Task: estimate the r²SCAN result for BeZn2Si3As6 (Pna21).
Answer: computed band-gap energy 1.3 eV

Q: What does r²SCAN give for Li59AuNb12O60 (P2/m)?
A: The computed band-gap energy is 2.3 eV.

Q: What does HSE give for La5AgS8 (I-4)?
A: The computed band-gap energy is 2.4 eV.

Q: What does HSE give for Na10H(CH3)(CN2)4 (P-1)?
A: The computed band-gap energy is 4.8 eV.

As measured, MgZn2O3 (alloy, P63mc) has a band gap of 3.99 eV (film, optical transmission).
Task: estimate the DD-RSH-CAM with spin-orbit coupling result for MgZn2O3 (Cmc21).
Answer: computed band-gap energy 5.2 eV

As measured, GaF3 (R-3c) has a band gap of 9.8 eV.
Q: What does r2SCAN+D4 give for GaF3 (P63/mmc)?
A: The computed band-gap energy is 6.0 eV.

Task: estimate the r2SCANh result for In16Ga15Si2P31 (P1).
Answer: computed band-gap energy 1.6 eV

In experiments on MoO3 (orthorhombic layered, Pnma), the band gap is 3.0 eV.
Task: estimate the HSE result for MoO3 (P212121).
Answer: computed band-gap energy 3.7 eV

Task: estimate the HSE result for NaLa12Sn2VO24 (R3).
Answer: computed band-gap energy 1.6 eV

Task: estimate the HSEsol result for Cd4In2Te7 (C2).
Answer: computed band-gap energy 1.1 eV

Q: What does HSE give for RbSbS3 (P21)?
A: The computed band-gap energy is 2.5 eV.

Q: What does r²SCAN give for MgPd3Sb8 (R-3)?
A: The computed band-gap energy is 0.0 eV.